Simulation summary

1. defect chalcopyrite ZnGa2S4 (I-4): DFT-PBE volume 21.6 Å3/atom
2. AlB2-type uranium diboride: LAK volume 11.4 Å3/atom; vs measured: volume 11.28 Å³/atom (diffraction)
3. Pr2Te4O11 (C2/c): PBE0 volume 15.9 Å3/atom; vs measured: volume 15.30 Å³/atom (diffraction)
4. cubic Heusler GaMnNi2: r2SCAN+D4 volume 11.9 Å3/atom
5. B2 AgSc (Pm-3m): optB88-vdW volume 19.9 Å3/atom; vs measured: volume 19.86 Å³/atom (diffraction)
6. GdAg2 (I4/mmm): RPBE volume 23.4 Å3/atom; vs measured: volume 21.84 Å³/atom (diffraction)
7. gamma titanium aluminide: B3LYP volume 16.5 Å3/atom
8. Zn2Ca (Imma): DFT-r2SCAN volume 20.6 Å3/atom